First-principles data

crystal	space group	system	theory	result	experiment
Cs2CoF5	Fmm2	-	DFT (r2SCAN)	magnetic moment 0.50 μB/atom	-
monoclinic EuGa$_{2}$H$_{8}$	C2/m	-	r2SCAN+U, with Eu²⁺ and U = 5 eV	r2SCAN+U energy of the lowest unoccupied 4f state 11.4 eV; highest filled 4f level in r2SCAN+U 1.0 eV	-
tetragonal lithium manganese dioxide	I4$_{1}$/amd	-	DFT (r2SCAN)	maximum local magnetic moment 3.20 μB; magnetic polarization J 0.00 T; min(E$_{non}$-FM) − E$_{FM}$ -84 meV per magnetic atom	LiMnO2 (Pmmn): ordered moment 3.69 μB (for Mn, 11 K, neutron powder diffraction)
CaLu3ON3	P4/mmm	-	DFT (r2SCAN)	enthalpy of formation -2.32 eV/atom	-
cubic Lu$_{4}$OsAu$_{3}$	Im-3m	non-spin-polarized	DFT (r2SCAN)	enthalpy of formation -0.73 eV/atom	-
rhombohedral FeRhO$_{3}$	R3c	-	DFT (r2SCAN)	ρ$_{calc}$ 6.66 g cm⁻³; energy relative to the most stable decomposition products 6 meV atom⁻¹; E$_{coh}$ 5.01 eV/atom	-
monoclinic Tl$_{2}$Fe$_{3}$O$_{3}$(AsO$_{4}$)$_{2}$	C2	-	DFT (r2SCAN)	enthalpy of formation -1.33 eV/atom	-
tetragonal TaW$_{2}$N$_{3}$	P4/mmm	-	DFT (r2SCAN)	enthalpy of formation -0.64 eV/atom	-
hexagonal BaSr$_{2}$Ag$_{3}$P$_{3}$	P6$_{3}$22	-	hybrid DFT (HSE06)	calculated band-gap energy 0.92 eV	-
monoclinic Tl$_{2}$Pt$_{3}$Se$_{4}$	P2/m	-	hybrid DFT (HSE06)	calculated band-gap energy 0.77 eV	-
cubic ScAgSn	F-43m	-	DFT (r2SCAN)	enthalpy of formation -0.31 eV/atom	-
cubic VRu$_{4}$Be$_{3}$	Im-3m	-	DFT-LDA	magnetic moment 0.00 μB/atom	-
rhombohedral Pa$_{2}$Au	R-3m	-	DFT (PBE)	mean atomic volume 23.6 Å^3/atom	-
rhombohedral magnesium dimolybdate (MgMo$_{2}$O$_{7}$)	R-3	-	DFT (r2SCAN)	calculated band-gap energy 4.33 eV	-
trigonal VW$_{3}$C$_{3}$	P3m1	-	DFT (r2SCAN)	ρ$_{calc}$ 13.86 g cm⁻³; energy relative to the most stable decomposition products 125 meV atom⁻¹; E$_{coh}$ 7.50 eV/atom; density of states at the Fermi level 0.47 per eV per atom	-
beta-calcium tetraborate	-	-	hybrid DFT (HSE06)	mean atomic volume 8.1 Å^3/atom	-
monoclinic Bi$_{11}$Sb	Pm	-	r2SCAN+D4	ρ$_{calc}$ 9.41 g cm⁻³; energy relative to the most stable decomposition products 3 meV atom⁻¹; density of states at the Fermi level 0.07 per eV per atom	-
trigonal copper monoiodide (CuI)	P3m1	-	hybrid DFT (HSE06)	calculated E$_{g}$^dir 1.52 eV	CuI (sphalerite, F-43m): band gap 2.95 eV (298 K, direct)
NiMn2TiO6	R3	-	r2SCAN+U	maximum local magnetic moment 4.05 μB; magnetic polarization J 0.68 T; min(E$_{non}$-FM) − E$_{FM}$ -17 meV per magnetic atom	-
monoclinic TlFe$_{2}$Se$_{2}$	C2/m	-	r2SCAN+rVV10	magnetic moment 0.00 μB/atom	-
tetragonal LiCuIn$_{2}$Se$_{4}$	I-4	-	hybrid DFT (HSE06)	calculated band-gap energy 1.57 eV	LiCuIn2Se4 (alloy, I-42d): band gap 1.5 eV
cubic IrAsTe	P2$_{1}$3	-	DFT (r2SCAN)	enthalpy of formation -0.51 eV/atom	-
cubic Sr$_{3}$SbI$_{3}$	Pm-3m	-	r2SCAN+rVV10	enthalpy of formation -1.75 eV/atom	-
orthorhombic HPO$_{3}$	C222$_{1}$	-	r2SCAN+D4	magnetic moment 0.00 μB/atom	-
LaBS3	Pna21	-	DFT (r2SCAN)	ρ$_{calc}$ 3.84 g cm⁻³; energy relative to the most stable decomposition products -52 meV atom⁻¹; E$_{coh}$ 5.35 eV/atom	-
orthorhombic CaAlNb$_{2}$O$_{6}$	Imm2	-	DFT (r2SCAN)	magnetic moment 0.00 μB/atom	-
cubic RbNpO$_{3}$	Pm-3m	-	DFT (r2SCAN)	mean atomic volume 16.0 Å^3/atom	-
In2Te2Se	Imm2	-	DD-RSH-CAM with spin-orbit coupling	calculated lowest direct band-to-band transition energy minus band gap in DD-RSH-CAM 0.00 eV	-
Li2CdO2	Fdd2	-	DFT (r2SCAN)	magnetic moment 0.00 μB/atom	-
tetragonal NiTcF$_{6}$	I4/m	-	r2SCAN+U	ρ$_{calc}$ 3.92 g cm⁻³; energy relative to the most stable decomposition products 25 meV atom⁻¹	-
triclinic OsP$_{3}$	P-1	-	DFT (r2SCAN)	magnetic moment 0.00 μB/atom	-
ZnO	F-43m	-	r2SCANh	mean atomic volume 11.7 Å^3/atom	ZnO (P63mc): volume 11.90 Å³/atom (293 K, diffraction)